Calculated properties

crystal	symmetry	case	measured	theory	result
L10 PtZn	P4/mmm	-	-	PBEsol	DOS near EF (about ±0.2 eV) 0.216 states/eV per atom; Fermi-surface average of vF 11.41 10⁵ m/s; direction-averaged ωp 7.463 eV; bare in-plane plasma frequency ωp,ab 6.700 eV; Drude plasma energy ħω_p along the c axis 8.793 eV; direction-averaged ρλ 10.61 10⁻¹⁶ Ω m²
D022 niobium trialuminide	-	-	-	PBEsol	DOS near EF (about ±0.2 eV) 0.134 states/eV per atom; direction-averaged ωp 1.686 eV; bare in-plane plasma frequency ωp,ab 1.631 eV; Drude plasma energy ħω_p along the c axis 1.791 eV; direction-averaged ρλ 72.11 10⁻¹⁶ Ω m²; in-plane ρλ product 79.58 10⁻¹⁶ Ω m²
B2 AuMg	Pm-3m, No. 221	-	volume = 17.48 Å³/atom (diffraction)	PBE	volume per atom 18 Å³ per atom
L10 IrNb	-	-	Young's modulus = 268 GPa (L1_0)	LDA	DOS near EF (about ±0.2 eV) 0.788 states/eV per atom; Fermi-surface average of vF 6.443 10⁵ m/s; Voigt–Reuss–Hill shear modulus 119.7 GPa; polycrystalline Young's modulus (Hill) 316.4 GPa; elastic constant C11 487.4 GPa; elastic constant C12 146.6 GPa
cubic trivanadium silicide	-	pressure: 3 GPa	V3Si (Pm-3n) at ambient pressure: volume = 13.24 Å³/atom (diffraction)	PBEsol	volume per atom 12 Å³ per atom
Al2WHf3C2	P3m1, No. 156	lattice fixed to that of Ti3WAl2C2	-	r²SCAN	DOS near EF (about ±0.2 eV) 0.331 states/eV per atom
Al3P2As	I-4m2, No. 119	lattice fixed to that of Ga3P2As	-	PBEsol	hole conductivity effective mass (directional harmonic mean) 0.310 m0
CuRuTi2	P4/mmm, No. 123	-	-	LDA	ΔEf -0.4 eV atom⁻¹
Sc2BC2	I4/mmm, No. 139	-	-	PBEsol	DOS near EF (about ±0.2 eV) 0.364 states/eV per atom; direction-averaged ωp 3.997 eV; bare in-plane plasma frequency ωp,ab 3.127 eV; Drude plasma energy ħω_p along the c axis 5.327 eV; direction-averaged ρλ 14.54 10⁻¹⁶ Ω m²; in-plane ρλ product 18.59 10⁻¹⁶ Ω m²
hexagonal Li3P	P63/mmc	+2% biaxial strain in the (0001) plane	-	PET-OMat-S (machine-learned potential)	lowest zone-center optical phonon frequency (negative if imaginary) 115.7 cm⁻¹
ordered Ga0.5Al0.5P	P-4m2, No. 115	ε_biax = -1% in the (001) plane	-	SevenNet-0 (machine-learned potential)	total energy per atom referenced to zero strain 1.217 meV per atom; direction-averaged in-plane stress σip (positive for tension) -0.938 GPa
TaRb3O8	I-42m, No. 121	-	a = 7.05, c = 8.05 Å (powder, X-ray diffraction)	PBEsol	lattice constant a 7.063 Å; c-axis length 7.962 Å; density 4.727 g/cc; mean nearest-neighbour distance 1.868 Å